{"compound": "Cu2ZnSiSe2Te2", "space_group": "C2", "method": "rMGGAC", "remark": "doubtful: the run may have ended in a false, metastable or unconverged electronic or spin state", "effective mass of electrons [m₀]": 0.29}
{"compound": "Ir2Co5", "space_group": "R-3m", "system": "+2.25% biaxial strain in (0001), no Poisson relaxation", "method": "PET-OMat-S (machine-learned potential)", "energy relative to the unstrained structure [meV per atom]": 20.27, "average in-plane normal stress (+ tensile, − compressive) [GPa]": 11.18}
{"compound": "Cd3Hg3S2Te4", "space_group": "P3m1", "method": "DFT (PBEsol)", "formation enthalpy [eV atom⁻¹]": -0.26}
{"compound": "NaCdInCl6", "space_group": "P312", "method": "DFT (r2SCAN)", "remark": "doubtful", "reciprocal of the direction-averaged inverse hole effective mass [m₀]": 3.050}
{"compound": "ordered Al0.5Ga1.5O3", "space_group": "R3", "system": "+3% biaxial strain in (0001), no Poisson relaxation", "method": "DFT (r2SCAN)", "reciprocal of the direction-averaged inverse hole effective mass [m₀]": 1.650, "energy relative to the unstrained structure [meV per atom]": 29.65, "average in-plane normal stress (+ tensile, − compressive) [GPa]": 16.07}
{"compound": "AuTlI4", "space_group": "C2/m", "system": "under 1 GPa", "method": "DFT (r2SCAN)", "volume [A^3/atom]": 38.7}
{"compound": "WTiCo8Al2", "space_group": "P3m1", "method": "DFT (PBEsol)", "crystallographic density D_x [g cm⁻³]": 9.071, "mean NN distance [Å]": 2.399, "lattice parameter a [Å]": 4.623, "c lattice constant [Å]": 7.487, "mean bond length between the Ti site and its 16 nearest neighbours [Å]": 2.743}
{"compound": "Cu3AsS2Se2", "space_group": "Fmm2", "method": "DFT (PBEsol)", "DOS near E_F (about ±0.2 eV) [states/eV per atom]": 0.272}
{"compound": "Cu3ScAl2Se6", "space_group": "C2", "method": "rVV10", "effective mass of electrons [m₀]": 0.45}
{"compound": "WCoNi2Ge2", "space_group": "P4mm", "method": "optPBE-vdW", "remark": "doubtful: it includes the strain energy of another functional's geometry", "formation enthalpy [eV atom⁻¹]": 0.06}
{"compound": "CuAg3Mo2Te8", "space_group": "F222", "system": "under biaxial strain of +1% in the (010) plane", "method": "r2SCAN+rVV10", "energy relative to the unstrained structure [meV per atom]": 1.145, "average in-plane normal stress (+ tensile, − compressive) [GPa]": 0.620}
{"compound": "HgCl2", "space_group": "Pnma", "system": "under biaxial strain of +1.5% in the (100) plane", "experimental value": "HgCl2 (Pnma): a = 12.735, b = 5.963, c = 4.325 Å (diffraction, on the paper's own axes); unstrained HgCl2 (Pnma): density 5.44 g/cm³ (293 to 298 K)", "method": "HSE06+D3", "lattice parameter a [Å]": 12.77, "c lattice constant [Å]": 4.494, "crystallographic density D_x [g cm⁻³]": 5.015, "mean NN distance [Å]": 2.291, "shortest Hg–neighbor distance in the first coordination shell [Å]": 2.289, "longest center-to-vertex distance in the Hg coordination polyhedron [Å]": 2.294}
{"compound": "Fe3Se4", "space_group": "C2/m", "system": "[100] axis strained uniaxially by -1%", "method": "PET-OMat-S (machine-learned potential)", "energy relative to the unstrained structure [meV per atom]": 0.417, "uniaxial stress (tension positive) [GPa]": -0.782}
{"compound": "AlAu3O6", "space_group": "C2/m", "system": "-0.5% uniaxial strain along [010]", "method": "DFT (PBEsol)", "volume [A^3/atom]": 12.4}
{"compound": "V2Fe", "space_group": "P-3m1", "method": "SevenNet-l3i5 (machine-learned potential)", "lowest zone-centre optic mode frequency (negative when imaginary) [1/cm]": 126.7}
{"compound": "As4Se3", "space_group": "R-3m", "method": "r2SCAN+D4", "remark": "doubtful: it includes the strain energy of another functional's geometry", "formation enthalpy [eV atom⁻¹]": -0.06}